We ran PBE+U on orthorhombic EuAg2Te2 (Pnma, orthorhombic) and found that its largest spin moment on one atom is 6.750 μB. When PbFe2O4 (Ama2) is calculated with GGA-PBE (remark: not the ground state), the largest spin moment on one atom is 4.390 μB. We ran rSCAN on a two-dimensional (2D) nanosheet of FeGa2S4 (biaxially strained in plane by +2.25%) and found that its largest spin moment on one atom is 3.421 μB. We ran mBJ on CuCrO2 (C2/m) and found that its largest spin moment on one atom is 2.733 μB. Measurements on CuCrO2 (R-3m) find an ordered moment of 2.8 μB (for Cr, give or take 0.2, the largest moment of an elliptical helix, at 5 K, by neutron diffraction, on a single crystal). When cubic K2ReBr6 (Fm-3m, cubic) is calculated with optB86b-vdW (remark: not the ground state), the largest spin moment on one atom is 2.347 μB. We ran LDA on orthorhombic CoZnSiO4 (Imma, orthorhombic) (-2% (100) biaxial strain) and found that its largest spin moment on one atom is 2.553 μB. We ran PBE+U on orthorhombic Na3VO4 (Pmn21, orthorhombic) and found that its largest spin moment on one atom is 0.000 μB. When cubic BaSrNiWO6 (F-43m, cubic) (uniaxial [001] strain of +1.6%) is calculated with GGA-PBE, the largest spin moment on one atom is 1.599 μB.